First-principles data

ScRh5 (space group P6/mmm); MACE-MPA-0 (machine-learned potential); average volume per atom 16.6 A^3/atom
B2Al3As3Sb2 (space group R3m); SCAN (remark: doubtful: it includes the strain energy of another functional's geometry); formation energy from the elements -0.01 eV per atom
ordered Ti0.5Zr0.5O2 (space group P-4m2), 3 GPa; WC; calculated lowest direct band-gap energy E_dir 2.400 eV; vs experiment: Ti0.5Zr0.5O2 (alloy, Pbcn) at ambient pressure: band gap = 3.65 eV (diffuse reflectance at room temperature)
SnSSe (space group P2/m); SCAN; calculated lowest direct band-gap energy E_dir 1.176 eV
In4Ag (space group I4/mmm); PET-OMat-S (machine-learned potential) (remark: doubtful: it relaxed to a cell whose proportions differ from the given one's by over 8%); isotropic shear modulus μ (Hill approximation) 5.26 GPa; Hill Young's modulus EH 15.06 GPa; elastic constant C11 52.13 GPa; elastic constant C12 29.39 GPa; elastic constant C13 30.24 GPa; elastic constant C33 48.75 GPa
Ni3Pt2Co3 (space group Pm), under uniaxial strain of +3% in the [010] direction; EAM (force field); average volume per atom 12.0 A^3/atom
CoPdLa4O8 (space group C2/m); DFT (PBEsol) (remark: doubtful: it includes the strain energy of another functional's geometry); formation energy from the elements -2.60 eV per atom
Ni2CoTa3C (space group Fd-3m); DFT (PBE); formation energy from the elements -0.36 eV per atom
Mn2P2S3Te3, sheet, +2% biaxial strain in its plane; DFT (PBE) (remark: doubtful); work function Φ 4.93 eV
SnIn2ZnO6 (space group P-6m2), 1.5 GPa; DFT (PBEsol); calculated electronic band gap 0.00 eV
WNbTe4 (space group P-6m2), under uniaxial strain of -1% in the [1-100] direction; rev-vdW-DF2; average volume per atom 25.9 A^3/atom
GaNaK2P2 (space group Ibam), under uniaxial strain of -1.5% in the [010] direction; PBE+D4; average volume per atom 25.1 A^3/atom; vs experiment: unstrained GaNaK2P2 (Ibam): volume = 25.56 Å³/atom (diffraction)